RuMnGa2 [P4/mmm], at 6 GPa | r2SCAN | density of states within about 0.2 eV of the Fermi level 0.435 states/eV per atom | mean Fermi velocity 4.859 10⁵ m/s | spin polarisation near the Fermi level -38.56 %
RuCoSi4 [P4/mmm] | PET-OMat-S (machine-learned potential) | bulk modulus 156 GPa
berndtite (SnS2) [P-3m1], [11-20] axis strained by -3%, remaining dimensions unchanged | PBE+D3(BJ) | static dielectric constant 15.5; vs experiment: unstrained SnS2 (P-3m1): static permittivity = 17.8 (in the basal plane, infrared reflectivity)
NbSe2, sheet | GFN1-xTB (tight binding) (remark: without LO-TO splitting) | highest zone-center phonon frequency 266 cm-1
AuCu3Sn4 [C2/m], [010], [100] shear strain component = +1.5% | PET-OMAD-S (machine-learned potential) | energy relative to the unstrained cell 0.504 meV/atom | shear stress 0.548 GPa
rock-salt PbTe [Fm-3m] | PET-OMat-S (machine-learned potential) | volume 35.5 Å³/atom; vs experiment: volume = 33.90 Å³/atom (diffraction)
CdCl2-type NiCl2 [R-3m] | rVV10 | net magnetic moment 0.67 μB/atom
SnSiGe2 [P-4m2], -2% uniaxial strain along [100] | rSCAN | energy relative to the unstrained cell 3.905 meV/atom | uniaxial stress, positive in tension -2.553 GPa
ordered MgS0.5Se0.5 [P-4m2], under uniaxial strain of -1.6% in the [001] direction | LDA | volume 24.0 Å³/atom
Si2As2O [Cmc2_1] | PBEsol+D3 | hole mass (harmonic mean over directions) 0.804 m_e
Al2O3 [Pna21] | PBE | lattice constant a 4.885 Å | lattice constant b 8.397 Å | lattice constant c 9.029 Å | density 3.658 g/cm³ | mean distance to the nearest neighbour 1.814 Å | shortest distance from Al to another atom 1.758 Å; vs experiment: a = 4.834, b = 8.31, c = 8.935 Å (diffraction, on the paper's own axes), density = 3.72 g/cm³ (κ)
Zn2PF [P-6m2] | r2SCAN+D3(BJ) | volume 16.4 Å³/atom
orthorhombic WTe2 | PBE+D3(BJ) | formation energy -0.08 eV/atom; vs experiment: formation enthalpy = -38 kJ/mol, or -0.131 eV/atom (single crystal, 298.15 K, fluorine combustion calorimetry)
Cs2AlGaS4 [C2], +1.2% biaxial strain in the (001) plane | r2SCAN | theoretical band gap 3.75 eV
FeBi2S4 [Pnma], external pressure of 3 GPa | r2SCAN (remark: doubtful) | volume 20.0 Å³/atom
K2TaSbO6 [P4/mmm] | PBEsol | lowest optical phonon at the zone centre (negative if imaginary) 72.16 cm⁻¹
ScGaO3 [Pnma] | PBEsol | mean electron effective mass 0.54 m_e
WNbCN [Pmm2] | PBE (remark: doubtful: it includes the strain energy of another functional's geometry) | formation energy -0.58 eV/atom
W4BSe [I-4m2] | PBE | density of states within about 0.2 eV of the Fermi level 0.794 states/eV per atom
Ag3In3BiSb [Pm] | PET-MAD-S 1.6 (machine-learned potential) | formation energy 0.04 eV/atom
Li3PS4 [I-42m] | r2SCAN | mean electron effective mass 1.14 m_e
ReCl6 [R-3], -3% uniaxial strain along [0001], other dimensions held | LDA (remark: doubtful) | energy relative to the unstrained cell 4.059 meV/atom | uniaxial stress, positive in tension -2.239 GPa
ordered CuGa0.5Al0.5O2 [P-3m1] | PBE0 | theoretical band gap 3.63 eV; vs experiment: CuGa0.5Al0.5O2 (alloy, R-3m): band gap = 2.84 eV (optical absorption)
ordered TiSnS2.5Se1.5 [Pm], under uniaxial strain of -2.4% in the [100] direction | r2SCAN+D3(BJ) (remark: doubtful: the average over energy may be far from the value at the Fermi level itself, and can even change the other way) | density of states within about 0.4 eV of the Fermi level 0.200 states/eV per atom
cubic perovskite LaCoO3, external pressure of 10 GPa | PBEsol (remark: doubtful) | volume 10.4 Å³/atom; vs experiment: LaCoO3 (Pm-3m) at ambient pressure: volume = 11.15 Å³/atom (diffraction)
ordered Sn0.5Si0.5O2 [P2] | PBEsol | formation energy -2.12 eV/atom
Sc3C2I [P-3m1] | WC (remark: doubtful: the gap is so narrow that the bands may be inverted) | hole mass (harmonic mean over directions) 0.354 m_e
Cd5S2Se3 [C2/m], +6.75% shear strain between [100] and [010] | r2SCAN (remark: doubtful) | density of states within about 0.2 eV of the Fermi level 0.030 states/eV per atom
ordered Ba0.5Sr0.5TiO3 [Cm] | r2SCAN (remark: doubtful: it includes the strain energy of another functional's geometry) | formation energy -3.45 eV/atom
MoN [P-62m], keeping the TaN lattice | PW91 | density of states within about 0.2 eV of the Fermi level 0.993 states/eV per atom
Ba3SrRu2O9 [P-3m1] | r2SCAN (remark: doubtful: the cell isn't fully relaxed) | net magnetic moment 0.40 μB/atom
PbZnTe2 [P-4m2] | PBEsol (remark: doubtful: the cell is unstable against strain in DFT) | elastic constant C11 46.82 GPa | elastic constant C12 21.19 GPa | elastic constant C13 34.49 GPa | elastic constant C33 62.84 GPa | elastic constant C44 -19.30 GPa